Simulation summary

DFT (r2SCAN) gives Sc3NbAl8 (#160) a volume per atom of 17.3 Å³ per atom. r²SCAN+U+rVV10 gives KMoCl6 (#8) a volume per atom of 28.1 Å³ per atom. r²SCAN+rVV10 gives NbNi2Se3 (P21/m) a volume per atom of 19.2 Å³ per atom. DFT (r2SCAN) gives LaGa2Al3 (#12) a volume per atom of 20.1 Å³ per atom. DFT (r2SCAN) predicts that La3Pd4Sb4 (#71) has a volume per atom of 24.7 Å³ per atom. DFT (r2SCAN) gives YPtAl (#62) a volume per atom of 19.6 Å³ per atom. DFT (r2SCAN) gives CuZn3 (Pmm2) a volume per atom of 13.2 Å³ per atom. DFT (r2SCAN) predicts that HfGa (#141) has a volume per atom of 18.4 Å³ per atom. Experiment gives HfGa (Pbcm) a volume of 18.35 Å³/atom (diffraction). r²SCAN+U+rVV10 gives C3H7MnNO6 (#33) a volume per atom of 9.3 Å³ per atom. In experiments on it, the volume is 9.60 Å³/atom (150 K, diffraction). DFT (r2SCAN) predicts that CaCd2IrO6 (#14) has a volume per atom of 12.6 Å³ per atom. DFT (r2SCAN) predicts that K3Cd2RhO6 (#12) has a volume per atom of 14.3 Å³ per atom. DFT (r2SCAN) gives LaNiN (#131) a volume per atom of 16.4 Å³ per atom. DFT (r2SCAN) gives LaCo2Ni3 (#65) a volume per atom of 14.4 Å³ per atom. r²SCAN+rVV10 gives AgPbBiBr6 (#163) a volume per atom of 32.8 Å³ per atom. r²SCAN+rVV10 predicts that TlV3O6(SeO3)2 (#173) has a volume per atom of 13.5 Å³ per atom. In the lab, it shows a volume of 13.96 Å³/atom (296 K, diffraction). r²SCAN+U predicts that Mn2Ti3Nb(PO4)6 (#146) has a volume per atom of 12.8 Å³ per atom. DFT (r2SCAN) predicts that NiRhPdPt (#119) has a volume per atom of 13.9 Å³ per atom. DFT (r2SCAN) gives MgWRu2 (#225) a volume per atom of 14.5 Å³ per atom. DFT (r2SCAN) gives Fe5Co3 (#139) a volume per atom of 11.4 Å³ per atom. DFT (r2SCAN) predicts that ScWCr4 (#216) has a volume per atom of 13.6 Å³ per atom. DFT (r2SCAN) gives CoPt6Cu (Fm-3m) a volume per atom of 14.4 Å³ per atom. r²SCAN+rVV10 gives RbLiBeBr4 (#11) a volume per atom of 27.0 Å³ per atom. r²SCAN+rVV10 predicts that K4Au2BiAs (Amm2) has a volume per atom of 31.6 Å³ per atom. r²SCAN+rVV10 gives K3NbS4 (Pnma) a volume per atom of 28.6 Å³ per atom.